Computed values

C₁₀F₈ (P2₁/c, no. 14)
functional: vdW-DF3-opt2
calculated electronic band gap: 2.92 eV

N (P-1), +0.75% uniaxial strain along [010]
functional: HSE06+D3(BJ)
calculated electronic band gap: 8.91 eV
measured: N2 (Pa-3): optical gap = 8.5 eV (film, 6 K, VUV absorption)

Br₂Cl₄CsRb (R3̄m, no. 166)
functional: DD-r²SCANH
calculated electronic band gap: 5.24 eV

Ga₂S₂Te (I4₁md, no. 109), +1% uniaxial strain along [100], other dimensions held
functional: hybrid DFT (HSE06)
calculated electronic band gap: 3.08 eV

BCRu (P2₁/m, no. 11)
functional: mBEEF
calculated electronic band gap: 0.00 eV

C6H10O3 (P32), at 8 GPa
functional: HSE06+D3(BJ)
calculated electronic band gap: 6.12 eV

Cu2FeAl (Fm-3m)
functional: WC
remark: not the ground state
calculated electronic band gap: 0.00 eV

C₁₅H₂₆O₃S (P1, no. 1), at 1.5 GPa
functional: evGW0@r²SCAN
calculated electronic band gap: 7.36 eV